Computed values

Calculations on Sc2GaAlN4 (P3m1) with PBEsol (remark: without LO-TO splitting) yield an ω_max(Γ) of 739 cm-1.

With BEEF-vdW, we obtain for Hf1 Pd2 Pt1 (P4/mmm, No. 123) (remark: without LO-TO splitting) an ω_max(Γ) of 191 cm-1.

With PBEsol, we obtain for ordered Mg0.5Zn0.5PtO3 (R3, No. 146) (remark: without LO-TO splitting) an ω_max(Γ) of 626 cm-1.

Calculations on B4 La1 Zr1 (P6/mmm, No. 191) with r2SCAN (remark: without LO-TO splitting) yield an ω_max(Γ) of 729 cm-1.

Calculations on LiF2 (P-1) with r2SCAN (remark: without LO-TO splitting) yield an ω_max(Γ) of 839 cm-1.

With MEAM (force field), we obtain for Mo1 Pd4 (R-3m, No. 166) (remark: without LO-TO splitting) an ω_max(Γ) of 261 cm-1.

Calculations on Pb3 S2 Se2 Zn1 (R3m, No. 160) with r2SCAN (remark: without LO-TO splitting) yield an ω_max(Γ) of 242 cm-1.

Calculations on ordered TiPtAgIn0.5Al0.5 (P-4m2, No. 115) with MACE-MPA-0 (machine-learned potential) (remark: without LO-TO splitting) yield an ω_max(Γ) of 276 cm-1.

Calculations on Au1 Ni1 (P4/nmm, No. 129) (P = 2 GPa) with r2SCAN (remark: without LO-TO splitting) yield an ω_max(Γ) of 254 cm-1.

Calculations on C1 O2 (P42/mnm, No. 136) with PBEsol+D3(BJ) (remark: without LO-TO splitting) yield an ω_max(Γ) of 2332 cm-1. In the lab, C1 O2 (alpha-C1 O2 (cubic), Pa-3) shows a highest zone-centre phonon of 2344 cm⁻¹ (film, 65 K, infrared transmission spectroscopy).

Calculations on LaRhAs (I41md) with HSE06 (remark: without LO-TO splitting) yield an ω_max(Γ) of 246 cm-1.

With r2SCAN, we obtain for Ba2 Cu1 Ir1 (R3m, No. 160) (remark: without LO-TO splitting) an ω_max(Γ) of 184 cm-1.